BaFe2As2 (I4/mmm): theory against experiment

### Volume
| source | value | notes |
|---|---|---|
| r2SCAN+rVV10 | 21.13 Å³/atom | calculated |
| r2SCAN | 21.52 Å³/atom | calculated |
| lab | 20.43 Å³/atom | 293 K, diffraction |

### Néel temperature
| source | value | notes |
|---|---|---|
| r2SCAN linear response, Monte Carlo | 247 K | calculated |
| lab | 143 K | Fe sublattice ordering, undoped parent |
| lab | 140 K | ThCr2Si2 type, single crystal |

### Plasma energy
| source | value | notes |
|---|---|---|
| r2SCAN | 0.81 eV | calculated |
| lab | 1.87 eV | single crystal, in the basal plane, 300 K, ellipsometry |
| lab | 1.6 eV | in the basal plane, optical reflectivity |
| lab | 1.5 eV | single crystal, in the basal plane, low-frequency Drude component, above the spin density wave transition, approximate, optical reflectance |
| lab | 1.58 eV | in the basal plane, at 300 K, from a Drude-Lorentz fit of reflectivity, on a single crystal |

### Debye temperature
| source | value | notes |
|---|---|---|
| r2SCAN | 288 K | calculated |
| lab | 297 K | in the antiferromagnetic phase, from the low-temperature heat capacity, on a single crystal |

### Bulk modulus
| source | value | notes |
|---|---|---|
| r2SCAN | 60 GPa | calculated |
| lab | 65.7 GPa | tetragonal ThCr2Si2-type, 300 K, high-pressure synchrotron powder XRD |

### Magnon bandwidth
| source | value | notes |
|---|---|---|
| r2SCAN linear response | 302 meV | calculated |
| lab | 200 meV | highest magnon energy, roughly, in the low-temperature orthorhombic phase, at 7 K, by inelastic neutron scattering, on coaligned single crystals |